Formula  Space group  Functional  Remark  Result  lab value
dicalcium cuprate  Immm  DFT (PBEsol)  -  polycrystalline shear modulus G 68.3 GPa; tensile modulus (isotropic) 173 GPa; isotropic Poisson ratio ν 0.265; c11 185 GPa; c12 36.4 GPa; c13 51.6 GPa  -
thiospinel manganese thiochromite  -  LAK  -  cell parameter a 10.240 Å  a = 10.129 Å (spinel)
rocksalt lanthanum monoselenide  -  revTPSS  -  cell parameter a 6.073 Å  a = 6.048 Å (diffraction)
marcasite iron ditelluride  -  HSE06, corrected for spin-orbit coupling  -  enthalpy of formation -0.01 eV per atom  formation enthalpy = -17.2 kcal/mol (298 K)
dodecacalcium hepta-aluminate  I-4  r2SCANh  -  cell volume per atom 14.4 Å³ per atom  -
KTaO3  Pm-3m  DFT (LDA)  of the electrons alone, at long wavelengths  refractive index n 2.33; double refraction 0.000  refractive index = 2.24 (cubic, single crystal, at 623 nm)
chromium diantimonide  Pnnm  vdW-DF2  -  vL 3.96 km s⁻¹; shear-wave speed 2.40 km s⁻¹; Debye temperature (ΘD) 263 K  Debye temperature = 281 K (orthorhombic marcasite, single crystal, calorimetric, heat capacity)
chromous chloride  Pnnm  r2SCAN0  -  calculated smallest direct gap 4.93 eV  -